Calculations on K2TaNbO6 (space group P4/mmm) (+2% biaxial strain in the (001) plane) with DFT-PBEsol yield a calculated band gap Eg of 1.47 eV. Measurements on unstrained KTa0.5Nb0.5O3 (alloy) find a band gap of 3.6 eV.
With DFT-PBE, we obtain for rhombohedral KYF4 (space group R-3m) a calculated band gap Eg of 7.44 eV.
Calculations on YInN2 (space group P21/m) with DFT (LDA) (remark: doubtful: it includes the strain energy of another functional's geometry) yield an energy per atom referenced to the Cmmm atomic arrangement of 1.377 meV per atom.
Calculations on trigonal TiSnS4 (space group P-3m1) with LAK (remark: doubtful: it includes the strain energy of another functional's geometry) yield a formation energy of -0.96 eV/atom.
Calculations on WMo3Se8 (space group Pmm2) with HSE06@PBE yield a calculated lowest direct bandgap of 1.583 eV.
With CHGNet 0.3.0 (machine-learned potential), we obtain for hexagonal TiCo6Ge6 (space group P6/mmm) (-2.4% biaxial strain in the (11-20) plane) a strain-induced change in total energy of 8.320 meV per atom and a half-trace of the in-plane stress tensor (compression negative) of -4.809 GPa.
Calculations on rhombohedral Ta2MoCo9 (space group R3m) with revPBE yield a DOS within ~0.4 eV of EF of 0.947 states/eV per atom.
With DFT (LDA), we obtain for rhombohedral LiAuF6 (space group R-3) (-0.8% biaxial strain in the (0001) plane) a strain-induced change in total energy of 0.348 meV per atom and a half-trace of the in-plane stress tensor (compression negative) of -0.667 GPa.
With optB88-vdW, we obtain for GaScN2 (space group P3m1) a volume per atom of 13.2 Å^3/atom.
Calculations on orthorhombic Pb2FeNbO6 (space group Pmm2) with DFT-PBE yield a hole effective mass (harmonic mean over directions) of 3.237 m_0.
Calculations on tetragonal NaBiO2 (space group P4mm) with PBE+D3(BJ) (remark: doubtful) yield a hole effective mass (harmonic mean over directions) of 1.606 m_0.
Calculations on trigonal MgBe2P2 (space group P-3m1) (on the lattice of MgBe2As2) with HSE06@PBE yield a calculated lowest direct bandgap of 3.440 eV.
With hybrid DFT (HSE06), we obtain for a 2D form of Pb2Sn2I7Br (+4% biaxial strain in its plane) a calculated lowest direct bandgap of 3.006 eV.
With DFT-PBEsol, we obtain for W2MoO9 (space group Cmmm) a formation energy of -2.11 eV/atom.
Calculations on rhombohedral ordered InTe0.5Se0.5 (space group R3m) with PET-MAD-S 1.6+D3(BJ) (machine-learned potential) yield a C44 of 9.34 GPa and a Poisson's ratio (Voigt–Reuss–Hill average) of 0.273.
With DFT (LDA), we obtain for TaTeF2 (space group P4/mmm) a DOS within ~0.2 eV of EF of 0.515 states/eV per atom and a mean Fermi velocity ⟨vF⟩ of 5.003 10⁵ m/s.
With DFT-PBEsol, we obtain for orthorhombic Mo3Co2Ni (space group Cmmm) a DOS within ~0.2 eV of EF of 0.778 states/eV per atom.
With rVV10, we obtain for alpha-Sn (space group Fd-3m) a G_VRH of 18.43 GPa, an aggregate Young's modulus Y (VRH) of 47.07 GPa, a C11 of 52.12 GPa, a C12 of 26.79 GPa, a C44 of 23.69 GPa and a Poisson's ratio (Voigt–Reuss–Hill average) of 0.277. As measured, it has a C11 of 69 GPa (inelastic neutron scattering), a C12 of 29.3 GPa (semiconducting form) and a C44 of 36.2 GPa (semiconducting form). As measured, Sn (I41/amd) has a Young's modulus of 55 GPa (298 K) and a Poisson's ratio of 0.33 (293 K, annealed). As measured, Sn (β, I41/amd) has a shear modulus of 18 GPa.
With DFT-PBEsol, we obtain for Nb2AsP (space group P-6m2) a Debye temperature derived from elastic moduli of 513.1 K.
Calculations on triclinic CsTlAs2F12 (space group P-1) with PET-MAD-S 1.6 (machine-learned potential) yield a wavenumber of the lowest-lying optical phonon at the Brillouin zone centre (negative if imaginary) of 33.38 cm⁻¹.
Calculations on monoclinic ordered Mg0.375Zn0.625O (space group Cm) (-2.25% biaxial strain in the (100) plane, other dimensions held) with DFT-PBEsol yield a nearest-neighbor distance averaged over all atoms of 1.940 Å, a shortest bond length from Zn to its first coordination sphere of 1.938 Å and a longest Zn bond length in the first coordination shell of 1.960 Å.
With DFT-PBEsol, we obtain for a 2D form of Pb3GeSe4 (remark: doubtful) an IP of 3.85 eV.
With DFT-PBE, we obtain for Ta2Co (space group I4/mcm) (-2% biaxial strain in the (001) plane) an out-of-plane strain normal to (001) of 1.588 %.
With PBE+D3(BJ), we obtain for Sb2As2Se3Te3 (space group Pm) a volume per atom of 27.6 Å^3/atom.